First-principles data

Calculations on C12H12N2S2 [P-1] (at a pressure of 3 GPa) with HISS+SOC yield a theoretical smallest direct gap of 3.782 eV.

With MS2, we obtain for In2B2N3P [Imm2] a theoretical smallest direct gap of 0.161 eV.

Calculations on SnGe3SSe3 [Cm] with LMBJ yield a theoretical smallest direct gap of 0.246 eV.

With DD-r2SCANH, we obtain for tin(II) bromide [Pnma] (-1.5% uniaxial deformation along [001]) a theoretical smallest direct gap of 3.627 eV. Experimentally, unstrained SnBr2 (Pnma) has a band gap of 3.4 eV.

With WC, we obtain for CsHSb2MoO9 [P2_1/c] a theoretical smallest direct gap of 2.428 eV.

Calculations on Sr2CdZnO2S2 [P3m1] with HSEsol yield a theoretical smallest direct gap of 3.128 eV.

With HSE, we obtain for Cu4Cd2SiGeS8 [Amm2] a theoretical smallest direct gap of 1.962 eV.

Calculations on CsLiZrF6 [P312] (-3% biaxial strain in the (0001) plane) with GW (G0W0 from r2SCAN) yield a theoretical smallest direct gap of 10.71 eV.

With HSEsol, we obtain for Zr2Mo3WO16 (zirconium molybdenum tungsten oxide) [P1] a theoretical smallest direct gap of 4.419 eV.

Calculations on BeZn2SeTe2 [P3m1] with HSE yield a theoretical smallest direct gap of 1.830 eV and a hole mass (harmonic mean over directions) of 0.283 m_e.

With DD-r2SCANH, we obtain for cubic strontium titanate a theoretical smallest direct gap of 4.169 eV. Experiment gives it a smallest direct gap of 3.75 eV (cubic perovskite).

With HSE, we obtain for boron nitride [Fmm2] ([100], [010] shear strain component = +3%) (remark: doubtful: the k-points may have missed a band edge, or a crossing of bands) a theoretical smallest direct gap of 5.885 eV. As measured, BN (hexagonal (h-BN), P63/mmc) has a smallest direct gap of 6.4 eV (film, 300 K, photocurrent spectroscopy).

Calculations on La4Ti3O12 [R-3] with HSE yield a theoretical smallest direct gap of 4.630 eV. As measured, La4Ti3O12 (R-3) has a band gap of 3.95 eV (powder, diffuse reflectance onset).

Calculations on Rb3NbSe2Te2 [Fmm2] with HSE yield a theoretical smallest direct gap of 2.168 eV and a hole mass (harmonic mean over directions) of 0.965 m_e.

Calculations on C6H6S6 [P2_1/c] with r2SCAN+D3(BJ) yield a theoretical smallest direct gap of 2.525 eV.

With HSE06+D3, we obtain for C18H10Cl2O2S2 [P-1] a theoretical smallest direct gap of 2.076 eV. Measurements on C18H10Cl2O2S2 (P-1) find an optical gap of 2.08 eV (295 K, optical spectroscopy).

With HSE12s, we obtain for In3GaPSb3 [Pm] (in the In3GaAsSb3 lattice) a theoretical smallest direct gap of 0.157 eV.

With DD-PBE0, we obtain for HfTiGe2O8 [I-4] a theoretical smallest direct gap of 4.356 eV and a median energy of the optical transitions of 9.651 eV.

Calculations on PbZnTe2 [C2/m] with HSE yield a theoretical smallest direct gap of 1.097 eV.

Calculations on BaZnBiH [P3m1] (on the lattice of SrZnBiH) with HSE yield a theoretical smallest direct gap of 1.494 eV.

Calculations on MgCd2Hg2S5 [R3m] (at 2 GPa) with HSE yield a theoretical smallest direct gap of 1.487 eV.

With HSE, we obtain for CaRhO6Br [P312] (+1.2% equibiaxial strain in (0001)) a theoretical smallest direct gap of 2.761 eV, an energy relative to the unstrained cell of 3.517 meV/atom and a mean in-plane stress, positive in tension of 4.159 GPa.

Calculations on CsKO2 (cesium potassium oxide) [C2/c] with GW (G0W0 from r2SCAN) yield a theoretical smallest direct gap of 3.954 eV.

With r²SCAN, we obtain for aluminum titanate [Pnnm] (+3% equibiaxial strain in (010)) a theoretical smallest direct gap of 4.098 eV.